Computed values

At the r²SCAN level, Tb2Co2Al [Immm] (remark: doubtful) shows an electronic density of states near the Fermi level (within about 0.2 eV) of 1.301 states/eV per atom, a spin polarization near the Fermi level of -37.06 % and a max. atomic spin moment ms of 6.041 Bohr magnetons. Experiment gives Tb2Co2Al (Immm) an ordered moment of 8.86 μB (for Tb, give or take 0.15, at 2 K, by neutron diffraction, on a polycrystal). At the r²SCAN level, a (110)-oriented surface of orthorhombic Au₃In₃Sn₂ [Pmm2] (7.1 Å thick) shows an electronic density of states near the Fermi level (within about 0.2 eV) of 0.457 states/eV per atom. According to HSE06, a (110)-oriented surface of tetragonal Ta₅VMo₄ [P4/mmm] (9.0 Å thick) has an electronic density of states near the Fermi level (within about 0.2 eV) of 0.661 states/eV per atom. At the r²SCAN level, a (112̄0)-oriented surface of rhombohedral MgHf₂C [R3̄m] (8.1 Å thick) shows an electronic density of states near the Fermi level (within about 0.2 eV) of 0.751 states/eV per atom. At the r²SCAN level, the (110) surface of Hf2CN [P4/nmm] (11.4 Å film) shows an electronic density of states near the Fermi level (within about 0.2 eV) of 0.182 states/eV per atom. According to PBEsol, a (101̄0)-cut slab of ScPd₂Sn (~12 Å thick, indexed on the ordered crystal's axes, outermost Pd replaced by Pt) has an electronic density of states near the Fermi level (within about 0.2 eV) of 0.668 states/eV per atom. According to r²SCAN, orthorhombic Nb₂W₂Mo [Fmm2] has an electronic density of states near the Fermi level (within about 0.2 eV) of 0.528 states/eV per atom. According to r²SCAN, the (11-20) surface of TiIr2RhAl4 [R-3m] (8.5 Å film) (remark: not the ground state) has an electronic density of states near the Fermi level (within about 0.2 eV) of 0.504 states/eV per atom and a spin polarization near the Fermi level of 1.95 %. According to r2SCAN+SOC, a (110)-oriented surface of tetragonal YbPb [P4/mmm] (7.5 Å thick) (remark: doubtful) has an electronic density of states near the Fermi level (within about 0.2 eV) of 5.232 states/eV per atom. According to PBEsol, the (10-10) surface of ScHfP2 [R-3m] (10.6 Å film) has an electronic density of states near the Fermi level (within about 0.2 eV) of 0.515 states/eV per atom. According to r²SCAN, an ultrathin sheet of monoclinic TaPtS₂Se₂ [Cm] (number of layers: 3) has an electronic density of states near the Fermi level (within about 0.2 eV) of 0.582 states/eV per atom. According to r²SCAN, a (001)-cut slab of Sr₅Sn₂ (approximately 8 Å thick, with Al on the outermost Sn sites) has an electronic density of states near the Fermi level (within about 0.2 eV) of 0.884 states/eV per atom. At the HSE06 level, a (110)-oriented surface of tetragonal MnCu₃Al₄ [P4/mmm] (8.2 Å thick) shows an electronic density of states near the Fermi level (within about 0.2 eV) of 0.206 states/eV per atom, a spin polarization near the Fermi level of -28.85 % and a max. atomic spin moment ms of 4.149 Bohr magnetons. According to r2SCAN+rVV10, a (100)-oriented surface of tetragonal LaFeCoB₂ [I4̄m2] (5.4 Å thick) has an electronic density of states near the Fermi level (within about 0.2 eV) of 0.664 states/eV per atom. According to LDA, the (10-11) surface of ZrTa2Ir2Ga2 [R-3m] (7.4 Å film) has an electronic density of states near the Fermi level (within about 0.2 eV) of 0.704 states/eV per atom. According to HISS, HfRuSb [F-43m] has an electronic density of states near the Fermi level (within about 0.2 eV) of 0.905 states/eV per atom and a Fermi-surface average of vF of 3.903 10⁵ m/s. According to r²SCAN, tetragonal Ti₂RuNi₂Al₅ [P4/mmm] has an electronic density of states near the Fermi level (within about 0.2 eV) of 0.547 states/eV per atom. At the HLE17 level, a (100) film of NiAl2 (about 8 Å thick ({100} on the underlying tetragonal axes), with In for the outermost Al) (remark: doubtful) shows an electronic density of states near the Fermi level (within about 0.2 eV) of 0.369 states/eV per atom. According to HSE06, monoclinic PtVMoSe₆ [Cm] has an electronic density of states near the Fermi level (within about 0.2 eV) of 0.228 states/eV per atom. At the r²SCAN level, a (100)-oriented surface of orthorhombic CuZn₃Ga [Cmcm] (6.4 Å thick) (remark: doubtful) shows an electronic density of states near the Fermi level (within about 0.2 eV) of 0.367 states/eV per atom. According to r2SCAN+rVV10, a (101̄0)-oriented surface of hexagonal ScNi₂Sb [P6₃/mmc] (3.6 Å thick) has an electronic density of states near the Fermi level (within about 0.2 eV) of 0.562 states/eV per atom. At the PBEsol level, a (101)-oriented surface of tetragonal CaPt₂GaSn [P4/nmm] (7.9 Å thick) shows an electronic density of states near the Fermi level (within about 0.2 eV) of 0.473 states/eV per atom. At the r²SCAN level, a (100)-oriented surface of tetragonal VCuAl [P4/nmm] (7.6 Å thick) shows an electronic density of states near the Fermi level (within about 0.2 eV) of 0.577 states/eV per atom. At the r²SCAN level, L12 PdCu₃ shows an electronic density of states near the Fermi level (within about 0.2 eV) of 0.365 states/eV per atom and a Fermi-surface average of vF of 7.305 10⁵ m/s. According to r²SCAN, a (100)-cut slab of Pt₂Pd₃Zn₂ (~13 Å thick, indexed on the ordered crystal's axes, outermost Pd replaced by Cu) has an electronic density of states near the Fermi level (within about 0.2 eV) of 0.496 states/eV per atom. At the HSE06 level, tetragonal Pd₂Ni [I4/mmm] shows an electronic density of states near the Fermi level (within about 0.2 eV) of 0.288 states/eV per atom, a spin polarization near the Fermi level of -34.03 % and a max. atomic spin moment ms of 1.322 Bohr magnetons. At the r²SCAN level, tetragonal PtAu₃ [I4/mmm] shows an electronic density of states near the Fermi level (within about 0.2 eV) of 0.232 states/eV per atom. At the HSE06 level, a (101̄0)-oriented surface of hexagonal La₃Pt₂In₃ [P6̄2m] (6.7 Å thick) (remark: doubtful) shows an electronic density of states near the Fermi level (within about 0.2 eV) of 0.560 states/eV per atom. At the HSE06 level, a (110)-oriented surface of tetragonal MgScZr₂ [P4mm] (4.5 Å thick) shows an electronic density of states near the Fermi level (within about 0.2 eV) of 0.890 states/eV per atom. At the LDA level, a (110)-oriented surface of orthorhombic ordered Ba₀.₅Sr₀.₅Al [Cmcm] (13.1 Å thick) shows an electronic density of states near the Fermi level (within about 0.2 eV) of 0.937 states/eV per atom. According to PBEsol, a (010)-oriented surface of monoclinic Ba₂CaTaO₆ [C2/m] (11.9 Å thick) has an electronic density of states near the Fermi level (within about 0.2 eV) of 1.005 states/eV per atom. At the PBEsol level, a (100)-oriented surface of tetragonal Sc₄SiTe₃ [I4/mmm] (5.7 Å thick) shows an electronic density of states near the Fermi level (within about 0.2 eV) of 0.591 states/eV per atom.